Computed values

* CuAg8 [I4/mmm]: r2SCAN V/N 16.7 Å3/atom
* ordered Mg0.5Zn0.5S [Cm]: r2SCAN V/N 21.1 Å3/atom
* In2B4As3N3 [P3m1]: r2SCAN V/N 12.5 Å3/atom
* Pb4HgSTe4 [R3m]: r2SCAN V/N 41.7 Å3/atom
* LaCoNiP2 [I-4m2], +2% biaxial strain in the (001) plane: HSE06 V/N 16.2 Å3/atom
* monoclinic AgCNS, at 12 GPa: PBEsol V/N 13.4 Å3/atom; vs experiment: AgCNS (C2/c) at ambient pressure: volume = 17.71 Å³/atom (diffraction)
* Ag2InGaTe4 [I-42m]: r2SCAN+D3(BJ)-ATM V/N 31.9 Å3/atom
* InAl2As2Sb [Cm]: HSE06 V/N 26.7 Å3/atom
* SrFeCoSi2 [I-4m2], +2.25% biaxial strain in the (001) plane: PBEsol V/N 16.4 Å3/atom
* La3Tl3S3TeSe2 [Cm]: r2SCAN V/N 31.9 Å3/atom
* Hg3ZnSeTe3 [R3m]: PBEsol V/N 31.4 Å3/atom
* WGe2 [P6222]: LDA V/N 14.6 Å3/atom
* Ag2HfBr6 [P-31m]: LDA V/N 26.5 Å3/atom
* CdSiN2 [I-4m2]: PBEsol V/N 18.7 Å3/atom
* Li3SbS4 [P-43m]: SCAN+rVV10 V/N 21.2 Å3/atom
* Ga2AlP2Sb [I-4m2], at 4.5 GPa: SCAN V/N 21.6 Å3/atom